First-principles data

WAl (space group Pm$\bar{3}$m) was studied in RPA@r2SCAN (remark: doubtful: it includes the strain energy of another functional's geometry), where its formation energy from the elements equals 0.36 eV/atom.
Within GW (G0W0@r2SCAN), ZnAl$_{2}$SnN$_{4}$ (space group Pm) is found to have a computed band gap of 2.39 eV.
Within r²SCAN, W$_{2}$CrFe (space group Fm$\bar{3}$m) is found to have a frequency of the lowest Γ-point optical mode (negative values denote imaginary frequencies) of 162.9 1/cm.
Sr$_{2}$RuGa (space group R3m) ((0001)-plane biaxial strain: -0.75%) was studied in r²SCAN (remark: without LO-TO splitting), where its highest Γ-point phonon frequency equals 256 1/cm.
Sr$_{3}$CaO$_{4}$ (space group Pm$\bar{3}$m) (+1% uniaxial deformation along [001], cell otherwise fixed) was studied in r²SCAN, where its energy difference ΔE with respect to the unstrained lattice equals 0.702 meV/atom and its uniaxial stress (tension positive) equals 1.820 GPa.
La$_{4}$Ga$_{2}$O (space group I4/mmm) was studied in LDA, where its average DOS within approximately ±0.2 eV of the Fermi level equals 0.828 states/eV per atom.
Within HSE12s, BaPO3 (space group Fm-3m) is found to have a computed band gap of 2.04 eV.
Cs3KAu2AsP (space group Pm) was studied in r²SCAN, where its electron effective mass m* equals 0.43 m₀.
Within PBEsol, Ga$_{3}$P$_{3}$Te$_{4}$Se$_{2}$ (space group P$\bar{1}$) is found to have a ρ of 5.974 g/cm^3, an average nearest-neighbor distance ⟨d$_{NN}$⟩ of 2.731 Å, a cell parameter a of 6.857 Å, a lattice parameter b of 6.906 Å, a unit cell dimension c of 6.954 Å and an average nearest-neighbor distance at the 6-coordinate P site of 2.779 Å.
GaY$_{2}$Ag (space group Fm$\bar{3}$m) was studied in PET-OMAD-S (machine-learned potential) (remark: without LO-TO splitting), where its highest Γ-point phonon frequency equals 153 1/cm.
Within HSE06, A15 trichromium silicide ((110)-plane biaxial strain: -3.6%) is found to have a computed band gap of 0.00 eV. When unstrained Cr3Si (A15, Pm-3n) is measured, the band gap is 0 eV (metallic, no gap).
Sn$_{2}$GePb$_{5}$ (space group Cmm2) ((001)-plane biaxial strain: +3%) was studied in AM05, where its average DOS within approximately ±0.2 eV of the Fermi level equals 0.239 states/eV per atom, its energy difference ΔE with respect to the unstrained lattice equals 7.453 meV/atom and its average of the two in-plane principal stresses (tension taken as positive) equals 1.063 GPa.
Within r²SCAN, Ca$_{6}$AgAuIn$_{4}$ (space group I4/mmm) (remark: without LO-TO splitting) is found to have a highest Γ-point phonon frequency of 197 1/cm.
Within PET-OMAD-S (machine-learned potential), Pt$_{2}$CuIn (space group I4/mmm) (remark: without LO-TO splitting) is found to have a highest Γ-point phonon frequency of 200 1/cm.
ZrCu2Sn (space group Fm-3m) was studied in HSE12, where its bulk elastic modulus equals 126 GPa.
AlN (space group F-43m) (-0.75% uniaxial strain along [111]) was studied in r²SCAN, where its mean atomic volume equals 10.4 Å³/atom. Experiment gives unstrained AlN (P63mc) a volume of 10.43 Å³/atom (diffraction).